Computed values

## Ag2 Br2 Cl2 Hg1 in C2, shear strain of +3.38% between the [001] and [010] directions
GGA-PBEsol results
calculated smallest direct gap: 1.115 eV

## Zr2PtNiGe2 in P-4m2
optB88-vdW results
calculated smallest direct gap: 0.675 eV

## Br6 In1 Rh1 in C2
HSE06+D3 results
calculated smallest direct gap: 3.195 eV

## I1 Se1 Y1 in Pmmn, -3% biaxial strain parallel to (001)
HSE06+D3 results
calculated smallest direct gap: 2.937 eV
energy relative to the unstrained structure: 16.61 meV per atom
average in-plane stress (tensile positive): -2.475 GPa

## chalcopyrite silver indium telluride
HSE results
calculated smallest direct gap: 0.990 eV
measured: smallest direct gap 1.12 eV (300 K, absorption)

## N1 O2 Pb1 Sb1 in Ima2
revPBE0 results
calculated smallest direct gap: 1.994 eV

## ZnTl2Se4 in I-4, on the lattice of ZnIn2Se4
TASK results
calculated smallest direct gap: 1.046 eV

## Mg1 Pb2 Sn2 Te5 in R3m
r2SCANh results
calculated smallest direct gap: 0.971 eV

## CaIn2Cl4 in C2/m
HSE results
calculated smallest direct gap: 3.912 eV
direction-averaged hole mass m<sub>h</sub> (harmonic mean): 1.725 m_0

## As1 Au1 Cs2 in Cmcm
N12-SX results
calculated smallest direct gap: 1.508 eV

## Lu1 O6 P1 Sr2 in Fm-3m, R-3 before relaxation
DFT-LDA results
calculated smallest direct gap: 4.946 eV

## powellite (calcium molybdate), -0.5% biaxial strain parallel to (110)
HSE results
calculated smallest direct gap: 5.045 eV
energy relative to the unstrained structure: 0.281 meV per atom
average in-plane stress (tensile positive): -0.681 GPa
measured: unstrained CaMoO4 (tetragonal scheelite, I41/a): band gap 4.5 eV (single crystal, optical absorption)

## C2 N2 O2 Sn1 in P-1
r2SCAN+rVV10 results
calculated smallest direct gap: 3.977 eV

## alpha-germanium monoselenide, uniaxial strain ∥ [010]: +1%, transverse dimensions constant
TASK results
calculated smallest direct gap: 1.550 eV
measured: unstrained GeSe (orthorhombic layered, Pnma): smallest direct gap 1.21 eV (300 K, photoreflectance)

## Cd3 S1 Te2 in Imm2
AM05 results
calculated smallest direct gap: 0.513 eV

## indium monosulfide in R-3m, -2% biaxial strain parallel to (0001)
DFT-LDA results
calculated smallest direct gap: 1.012 eV
measured: unstrained InS (orthorhombic, Pnnm): smallest direct gap 2.58 eV (single crystal, 10 K, optical absorption)